Calculated properties

According to r²SCAN, Na2RhO3 (space group C2/m) has a mean atomic volume of 11.1 A^3/atom.
Experimentally, LuTe (Fm-3m) has a volume of 26.48 Å³/atom (diffraction). According to r2SCAN+rVV10, rock-salt LuTe (space group Fm-3m) has a mean atomic volume of 26.9 A^3/atom.
According to r²SCAN, Y₂IrPd (space group Fm-3m) has a mean atomic volume of 20.6 A^3/atom.
According to r²SCAN, Ti2FeCo3 (space group P-3m1) has a mean atomic volume of 12.7 A^3/atom.
At the r²SCAN level, Ba3ErNp2O9 (space group Cm) shows a mean atomic volume of 16.6 A^3/atom.
At the r²SCAN level, VPt₁₂In₃ (space group P4/mmm) shows a mean atomic volume of 15.8 A^3/atom.
At the r²SCAN level, Sr6IrIn2 (space group P21/c) shows a mean atomic volume of 40.9 A^3/atom.
At the r2SCAN+rVV10 level, Tl₃Sb₂AsTe₆ (space group C2/m) shows a mean atomic volume of 32.2 A^3/atom.
According to r2SCAN+rVV10, RbKAsH (space group Cm) has a mean atomic volume of 33.6 A^3/atom.
According to r²SCAN, Ba₃Sr₆Mg (space group P2₁/m) has a mean atomic volume of 57.1 A^3/atom.
As measured, C14H20Cl2N4O4 (P-1) has a volume of 10.38 Å³/atom (294 K, diffraction). At the r2SCAN+rVV10 level, C₁₄H₂₀Cl₂N₄O₄ (space group P-1) shows a mean atomic volume of 9.5 A^3/atom.
According to r2SCAN+rVV10, FrNa₂Bi (space group Pmmn) has a mean atomic volume of 40.9 A^3/atom.